Computed values

## NbVCN (P-6m2, hexagonal)
AM05 results
magnetic moment: 0.05 μB/atom

## D1a WNi4
DFT-PBEsol results
elastic Debye temperature: 438.4 K

## MgCdZnTe2Se (C2, monoclinic)
DFT-r2SCAN results
mean electronic relative permittivity: 6.357
long-wavelength refractive index (mean over directions): 2.521

## monoclinic AlNbO4, -2% biaxial strain in the (001) plane
DFT-r2SCAN results
remark: without LO-TO splitting
highest zone-center phonon: 941 cm-1

## Na3AuTe2 (R-3c, rhombohedral)
DFT-r2SCAN results
hole mass (harmonic mean over directions): 0.820 m_e

## In2Te5 (I4/m, tetragonal)
HSE12s results
volume: 35.9 Å³/atom
observed: In2Te5 (C2/c): volume = 35.19 Å³/atom (diffraction)

## H (P63/mmc, hexagonal), at 1 GPa
DFT (LDA) results
remark: without LO-TO splitting
highest zone-center phonon: 4155 cm-1

## Ba4CdTe5 (I4/mmm, tetragonal), on the lattice of Ba4SrTe5
PET-OMat-S (machine-learned potential) results
remark: without LO-TO splitting
highest zone-center phonon: 138 cm-1

## Mo3Al5 (Cmmm, orthorhombic)
GAM results
lowest optical phonon at the zone centre (negative if imaginary): 160.0 cm⁻¹

## SiGe5O12 (P1, triclinic)
DFT-r2SCAN results
formation energy: -1.96 eV/atom

## Hg4SSe2Te (R3m, rhombohedral)
r2SCAN+SOC results
formation energy: -0.24 eV/atom

## B3P2Sb (Imm2, orthorhombic), +3.6% uniaxial strain along [100]
DFT-PBEsol results
lattice constant a: 3.469 Å
lattice constant b: 10.05 Å
lattice constant c: 4.718 Å
density: 4.363 g/cm³
mean distance to the nearest neighbour: 2.000 Å
shortest distance from B to its first shell of neighbours: 1.953 Å

## osbornite (TiN)
DFT (LDA) results
elastic constant C44: 175.4 GPa
Poisson's ratio (Hill average): 0.231
longitudinal speed of sound in a polycrystal: 10.32 km/s
transverse speed of sound in a polycrystal: 6.102 km/s
elastic Debye temperature: 964.2 K
observed: C44 = 163 GPa (cubic), Poisson's ratio = 0.25, longitudinal speed of sound = 9.4 km/s (Brillouin scattering), transverse speed of sound = 5.72 km/s (Brillouin scattering), Debye temperature = 636 K (B1, calorimetric, computed per mole of metal atoms, not per mole of all atoms, low-temperature specific heat)

## K2HgBr2Cl2 (C2/m, monoclinic)
DFT-PBEsol results
elastic Debye temperature: 148.0 K

## CsScS2 (P63/mmc), -4.5% uniaxial strain along [1-100]
rVV10 results
remark: without LO-TO splitting
highest zone-center phonon: 361 cm-1

## BaY2Ag3 (P4/mmm)
DFT-HSE06 results
remark: without LO-TO splitting
highest zone-center phonon: 133 cm-1

## Cd3S2Te (R3m, rhombohedral)
DFT-PBEsol results
volume: 27.6 Å³/atom

## TaVPd2 (P4mm, tetragonal)
DFT-PBEsol results
density of states within about 0.2 eV of the Fermi level: 0.865 states/eV per atom
mean Fermi velocity: 2.930 10⁵ m/s

## NaGaP2Se3S3 (P1, triclinic)
M08-SO results
calculated band gap: 4.46 eV

## AuPdSb (F-43m, cubic)
DFT-HSE06 results
volume: 21.2 Å³/atom

## rhombohedral Sb2Te3 (R-3m), +0.8% uniaxial strain along [1-100]
r2SCAN+rVV10 results
energy relative to the unstrained cell: 0.346 meV/atom
uniaxial stress, positive in tension: 0.447 GPa

## B4PAsSb2 (Pmm2, orthorhombic)
DFT (LDA) results
remark: doubtful: the gap is so narrow that the bands may be inverted
hole mass (harmonic mean over directions): 0.247 m_e

## GeSi11C2 (R3m, rhombohedral)
r2SCAN+rVV10 results
density of states within about 0.4 eV of the Fermi level: 0.083 states/eV per atom

## L12 TaCo3 (Pm-3m, cubic)
rev-vdW-DF2 results
remark: without LO-TO splitting
highest zone-center phonon: 265 cm-1

## NaCaLuH6 (P-6, hexagonal)
DFT-PBEsol results
electron effective mass: 1.04 m_e

## Mg2Cd4TeSSe4 (C2/m, monoclinic), -1.5% biaxial strain in the (001) plane
DFT-PBEsol results
calculated band gap: 0.00 eV

## Rb2LaYTe4 (P2/m)
MACE-MPA-0 (machine-learned potential) results
bulk modulus: 24 GPa

## MnCuPtAu (Pmmm, orthorhombic), on the lattice of MnIrPtAu
HSEsol results
density of states within about 0.4 eV of the Fermi level: 0.205 states/eV per atom
largest spin moment on one atom: 4.454 μB

## TaTiSiC3 (P3m1, trigonal)
DFT-r2SCAN results
formation energy: -0.17 eV/atom

## YMoN3 (Pmc21, orthorhombic)
r2SCAN+SOC results
volume: 13.0 Å³/atom

## Pt2AgCu3 (P4/mmm, tetragonal)
MACE-MPA-0 (machine-learned potential) results
shear modulus (Hill average): 52.46 GPa
Young's modulus (Hill average): 140.3 GPa
elastic constant C11: 232.5 GPa
elastic constant C12: 80.40 GPa
elastic constant C13: 129.6 GPa
elastic constant C33: 155.0 GPa

## RbCa2BO3Br2 (R32, rhombohedral)
DFT-HSE06 results
calculated band gap: 5.41 eV